Within r²SCAN+D4, hcp hafnium metal (P6<sub>3</sub>/mmc, No. 194) is found to have a longitudinal sound speed c<sub>l</sub> of 3.82 km s⁻¹, a transverse sound velocity v<sub>t</sub> of 2.16 km s⁻¹ and a θ<sub>Debye</sub> of 254 K. Experiment gives Hf (P63/mmc) a longitudinal speed of sound of 3671 m/s, a transverse speed of sound of 2000 m/s (hcp) and a Debye temperature of 252 K (low-temperature value).

chalcopyrite CGSe was studied in SCAN, where its longitudinal sound speed c<sub>l</sub> equals 4.49 km s⁻¹, its transverse sound velocity v<sub>t</sub> equals 2.41 km s⁻¹ and its θ<sub>Debye</sub> equals 284 K. Measurements on it find a Debye temperature of 275 K (chalcopyrite).

Within LDA, Nb<sub>2</sub>CAs MAX phase (P6<sub>3</sub>/mmc, No. 194) is found to have a longitudinal sound speed c<sub>l</sub> of 7.07 km s⁻¹, a transverse sound velocity v<sub>t</sub> of 4.03 km s⁻¹ and a θ<sub>Debye</sub> of 551 K. Experiment gives it a Debye temperature of 520 K (211 MAX phase, calorimetric).

cubic SrF2 (Fm-3m) was studied in r²SCAN+rVV10, where its longitudinal sound speed c<sub>l</sub> equals 5.37 km s⁻¹, its transverse sound velocity v<sub>t</sub> equals 2.88 km s⁻¹ and its θ<sub>Debye</sub> equals 380 K. When it is measured, the longitudinal speed of sound is 5.248 km/s (fluorite, 295 K, Hill average of single-crystal constants, ultrasonic pulse), the transverse speed of sound is 2.856 km/s (fluorite, 295 K, Hill average of single-crystal constants, ultrasonic pulse) and the Debye temperature is 380 K.

Within LDA, orthorhombic antimony(III) selenide (Pnma, No. 62) is found to have a longitudinal sound speed c<sub>l</sub> of 3.03 km s⁻¹, a transverse sound velocity v<sub>t</sub> of 1.63 km s⁻¹ and a θ<sub>Debye</sub> of 180 K. In the lab, Sb2Se3 (Pnma) shows a Debye temperature of 177.1 K (calorimetric, PPMS relaxation calorimetry).

rock-salt europium monotelluride was studied in GGA-PBEsol, where its longitudinal sound speed c<sub>l</sub> equals 3.23 km s⁻¹, its transverse sound velocity v<sub>t</sub> equals 1.93 km s⁻¹ and its θ<sub>Debye</sub> equals 191 K. When it is measured, the Debye temperature is 140 K (calorimetric, specific heat).

Within r²SCAN+D4, ytterbium (Fm-3m, No. 225) is found to have a longitudinal sound speed c<sub>l</sub> of 2.11 km s⁻¹, a transverse sound velocity v<sub>t</sub> of 1.18 km s⁻¹ and a θ<sub>Debye</sub> of 106 K. In the lab, Yb (fcc, Fm-3m) shows a longitudinal speed of sound of 1820 m/s. In the lab, Yb (phase not stated) shows a Debye temperature of 118 K (low-temperature value).

Nb<sub>2</sub>AlC MAX phase (P6<sub>3</sub>/mmc, No. 194) was studied in r²SCAN+rVV10, where its longitudinal sound speed c<sub>l</sub> equals 7.37 km s⁻¹, its transverse sound velocity v<sub>t</sub> equals 4.34 km s⁻¹ and its θ<sub>Debye</sub> equals 586 K. Experiment gives Nb2AlC (P63/mmc) a longitudinal speed of sound of 7.12 km/s (by ultrasonic pulse echo, on a polycrystal), a transverse speed of sound of 4306 m/s (211 MAX phase) and a Debye temperature of 577 K (211 MAX phase, from elastic constants).

Within PBE+U, spinel FeCr2S4 (Fd-3m) is found to have a longitudinal sound speed c<sub>l</sub> of 5.93 km s⁻¹, a transverse sound velocity v<sub>t</sub> of 3.07 km s⁻¹ and a θ<sub>Debye</sub> of 384 K. In the lab, it shows a Debye temperature of 250 K (cubic spinel, Moessbauer Debye temperature, Moessbauer spectroscopy).

Within optB86b-vdW, Cu3Mg(OH)6Cl2 (P-3m1) is found to have a longitudinal sound speed c<sub>l</sub> of 5.00 km s⁻¹, a transverse sound velocity v<sub>t</sub> of 2.83 km s⁻¹ and a θ<sub>Debye</sub> of 420 K.

Within r²SCAN+D4, gupeiite (triiron silicide) is found to have a longitudinal sound speed c<sub>l</sub> of 5.87 km s⁻¹, a transverse sound velocity v<sub>t</sub> of 2.76 km s⁻¹ and a θ<sub>Debye</sub> of 375 K. Experiment gives it a Debye temperature of 437 K (calorimetric).

Within optB86b-vdW, the Ce-Ni-Al compound CeNi<sub>2</sub>Al<sub>3</sub> (P6/mmm, No. 191) is found to have a longitudinal sound speed c<sub>l</sub> of 6.04 km s⁻¹, a transverse sound velocity v<sub>t</sub> of 3.54 km s⁻¹ and a θ<sub>Debye</sub> of 462 K.